Calculated properties

Formula & Space group & System & experiment & Method & Remark & Atomic volume [Å³ per atom] \\
\hline
magnesium tin oxide Mg$_2$Sn$_3$O$_8$ & C2/m & - & - & GGA-PBEsol & - & 12.5 \\
rutile GeO2 & P42/mnm & -3% biaxial strain in the (001) plane & unstrained GeO2 (P42/mnm): volume 9.22 Å³/atom (diffraction) & r2SCAN meta-GGA & - & 9.0 \\
BN$_2$Sc & Amm2 & - & - & SevenNet-0 (machine-learned potential) & - & 9.7 \\
Nb2CN & Pmm2 & +2% biaxial strain in the (100) plane & - & SevenNet-l3i5 (machine-learned potential) & - & 11.8 \\
BaMgTi2O6 & Pmm2 & - & - & GGA-PBE & - & 14.3 \\
mercury zinc selenide HgZn$_5$Se$_6$ & Pm & +2% isotropic strain within the (001) plane & - & GGA-PBEsol & - & 24.0 \\
N$_{11}$Sc$_3$Si$_6$ & P4bm & - & - & GGA-PBEsol & - & 11.3 \\
Nb2TiWO8 & Cm & +0.75% uniaxial strain along [001] & - & SevenNet-0 (machine-learned potential) & - & 14.0 \\
intermetallic Ti$_3$W$_3$Ru$_7$ & R3m & +2.4% isotropic strain within the (0001) plane & - & PET-OMat-S (machine-learned potential) & - & 15.6 \\
Nb2Zr3Al & R32 & - & - & PET-OMat-S (machine-learned potential) & - & 20.4 \\
TaNbS8 & P422 & - & - & MACE-MPA-0 (machine-learned potential) & - & 19.2 \\
PbSb2O6 & P-31m & at 3 GPa & PbSb2O6 (P-31m) at ambient pressure: volume 14.54 Å³/atom (diffraction) & revPBE & - & 15.0 \\
Al2AsSb & R3m & - & - & MACE-MPA-0 (machine-learned potential) & - & 26.4 \\
HfRuSr$_2$O$_6$ & I4/m & - & - & MACE-MPA-0 (machine-learned potential) & - & 13.3 \\
InVTe4 & P-6m2 & spins ferromagnetic & - & DFT-LDA & doubtful & 25.6 \\
ordered Sn$_{0.5}$Ge$_{2.5}$N$_4$ & Pm & - & - & r2SCAN meta-GGA & - & 13.0 \\
strontium cadmium antimonide SrCd$_2$Sb$_2$ & P$\bar{3}$m1 & - & volume 30.04 Å³/atom (diffraction) & r2SCAN meta-GGA & - & 30.8 \\
ilmenite-type GeO$_3$Zn & R$\bar{3}$ & - & - & GGA-PBE & - & 10.3 \\
ScHO2 & Cmc21 & - & - & DFT-LDA & - & 9.9 \\
zinc tungsten nitride Zn$_3$WN$_4$ & Pm & - & - & GGA-PBEsol & - & 12.4 \\
ReSeTe & P-6m2 & - & - & PBE+D3(BJ) & - & 21.6 \\
magnesium zinc sulfide MgZn$_5$S$_6$ & Cm & under uniaxial strain of +1% in the [001] direction & - & GGA-PBE & - & 20.7 \\
ordered HfTa$_{0.5}$Nb$_{0.5}$C$_2$ & Imma & Imma ordered phase, 46% dissimilar pairs & - & GGA-PBEsol & - & 11.5 \\
chromium sulfide Cr$_2$S$_3$ & R$\bar{3}$ & - & - & DFT-LDA & - & 15.1 \\
aluminum niobium oxide AlNbO$_4$ & P$\bar{4}$m2 & - & - & r2SCAN meta-GGA & - & 9.8 \\
ordered Sn$_{0.25}$Si$_{0.75}$O$_2$ & C2 & - & - & rigid-ion Morse (force field) & - & 14.8 \\
wurtzite ZnSe & P63mc & - & volume 22.39 Å³/atom (diffraction) & Stillinger-Weber (force field) & - & 22.8 \\
BiHfKLaO$_6$ & F$\bar{4}$3m & - & - & MACE-MPA-0 (machine-learned potential) & - & 15.2 \\
B1 AlSb & - & 0.5 GPa & AlSb (F-43m) at ambient pressure: volume 28.86 Å³/atom (diffraction) & PET-OMat-S (machine-learned potential) & - & 23.6 \\
F$_2$IK & R$\bar{3}$m & - & - & GGA-PBEsol & - & 23.4 \\
Ti2PtNiSi4 & Pm & +0.5% biaxial strain in the (001) plane & - & PET-OMat-S (machine-learned potential) & - & 15.0 \\
strontium chromium oxide SrCrO$_4$ & I4$_1$/amd & - & SrCrO4 (P21/c): volume 14.26 Å³/atom (diffraction) & MACE-MPA-0 (machine-learned potential) & - & 16.2 \\